Calculated properties

monoclinic Al₂Se₃ (Cc) by r2SCAN+rVV10 -> volume 24.8 Å³/atom; vs measured: volume 24.63 Å³/atom (diffraction)